When trigonal CaMn$_2$Sb$_2$ in P$\bar{3}$m1 is calculated with r²SCAN+rVV10, the bulk modulus K is 48 GPa. Measurements on CaMn2Sb2 (P-3m1) find a bulk modulus of 42 GPa (single crystal, single-crystal XRD in a diamond anvil cell below 5.4 GPa).
We ran r²SCAN on rhombohedral Pt$_2$RbS$_3$ in R$\bar{3}$m and found that its bulk modulus K is 36 GPa.